First-principles data

Mo2VReS8 in Pmm2, no. 25, -2.4% (010) biaxial strain
functional: r2SCAN+D3(BJ)
near-Fermi-level density of states (DOS, window half-width ≈ 0.4 eV): 0.395 states/eV per atom
strain energy per atom: 15.44 meV/atom
average of the two in-plane principal stresses (tension taken as positive): -6.007 GPa

cubic cesium germanium triiodide in Pm-3m, no. 221
functional: LDA
E_f: -1.29 eV/atom

Ru2Ir2Cu3Al7 in P4mm, no. 99, -1.2% (100) biaxial strain
functional: PBE
remark: doubtful
strain energy per atom: 3.325 meV/atom

CoCuAl4 in P4/mmm, no. 123
functional: r²SCAN
near-Fermi-level density of states (DOS, window half-width ≈ 0.2 eV): 0.470 states/eV per atom

LaPt3 in Pm-3m, no. 221
functional: PBEsol
near-Fermi-level density of states (DOS, window half-width ≈ 0.2 eV): 0.608 states/eV per atom
mean Fermi velocity ⟨vF⟩: 4.353 10⁵ m/s

InAlO3 in R32, no. 155
functional: PBE
average volume per atom: 10.9 Å³/atom

Sn2GeSeTe2 in P3m1, no. 156
functional: HSE06
theoretical minimum direct band gap: 0.615 eV

Ca3ZnS4 in Pm-3m, no. 221
functional: r²SCAN
D_calc: 3.002 g/cm3
average nearest-neighbor distance: 2.789 Å
length of lattice vector a: 5.579 Å
avg. NN distance at the S site (6 neighbors): 2.789 Å

nickel titanium in P4/mmm, no. 123
functional: PBEsol
remark: without LO-TO splitting
highest Γ-point phonon frequency: 215 1/cm

cubic Laves phase YRh2
functional: PBEsol
length of lattice vector a: 7.442 Å
D_calc: 9.498 g/cm3
average nearest-neighbor distance: 2.783 Å
experiment: a = 7.488 Å (C15 Cu2Mg type)

LiCoF4 in P2_1/c, no. 14, uniaxial strain ε = -1% along [100]
functional: MACE-MPA-0 (machine-learned potential)
remark: not the ground state
average volume per atom: 11.6 Å³/atom
experiment: unstrained LiCoF4 (P21/c): volume 10.65 Å³/atom (diffraction)

ZrMo2N3 in P6322
functional: LDA
near-Fermi-level density of states (DOS, window half-width ≈ 0.4 eV): 0.402 states/eV per atom
G_Hill: 173.2 GPa
Hill Young's modulus EH: 444.9 GPa
elastic modulus C11: 488.3 GPa
elastic modulus C12: 275.3 GPa
elastic modulus C13: 202.1 GPa

Mo2CoNiSi2 in R-3m, no. 166
functional: optB88-vdW
near-Fermi-level density of states (DOS, window half-width ≈ 0.2 eV): 0.645 states/eV per atom

GaVC2 in P6_3mc, no. 186
functional: PBEsol
E_f: 0.44 eV/atom

AlInN2 in Cmmm, no. 65, in the ScInN2 lattice
functional: PBE
theoretical minimum direct band gap: 1.097 eV
experiment: Al0.5In0.5N (alloy, wurtzite, P63mc): optical gap 2.56 eV (film, sputtered on sapphire, degenerate n-type 10^20-10^21 cm-3, Burstein-Moss shifted)

Sc3GaO6 in R3
functional: PBEsol
average volume per atom: 11.0 Å³/atom

GeSn5N8 in Pm, no. 6, strained +1.5% in shear between [001] and [010]
functional: PBE
average nearest-neighbor distance: 1.996 Å
minimum distance from Ge to its nearest neighbors: 1.861 Å
first-shell Ge bond distance (max.): 1.970 Å

TaNbN2 in Pmm2, no. 25, at p = 3 GPa
functional: PBE
average volume per atom: 10.8 Å³/atom

Li3WCo4O8 in C2/m, no. 12
functional: PBE+U
total magnetic moment per atom: 0.06 Bohr magnetons per atom

Mg3CuO4 in Pm-3m, no. 221
functional: MACE-MPA-0 (machine-learned potential)
longitudinal sound velocity vl (polycrystalline): 8.206 km/s
vt (polycrystal): 4.752 km/s
Debye temperature ΘD from the average sound velocity: 739.0 K

tantalum(IV) sulfide in P-3m1, no. 164, in the HfS2 lattice
functional: PBE+D3(BJ)
near-Fermi-level density of states (DOS, window half-width ≈ 0.2 eV): 0.760 states/eV per atom
mean Fermi velocity ⟨vF⟩: 3.905 10⁵ m/s
G_Hill: 24.34 GPa
Hill Young's modulus EH: 52.95 GPa
elastic modulus C11: 94.66 GPa
elastic modulus C12: 10.78 GPa

ZnSiN2 in P-6m2, at 3 GPa
functional: r2SCAN+rVV10
near-Fermi-level density of states (DOS, window half-width ≈ 0.2 eV): 0.361 states/eV per atom
mean Fermi velocity ⟨vF⟩: 3.804 10⁵ m/s

NbCrCN in P3m1, no. 156
functional: PBEsol
near-Fermi-level density of states (DOS, window half-width ≈ 0.2 eV): 0.229 states/eV per atom
mean Fermi velocity ⟨vF⟩: 2.668 10⁵ m/s

rubidium hafnium chloride in Fm-3m, no. 225, in the Cs2HfCl6 lattice
functional: PBE
lowest ω_opt(Γ) (< 0 if imaginary): -26.87 1/cm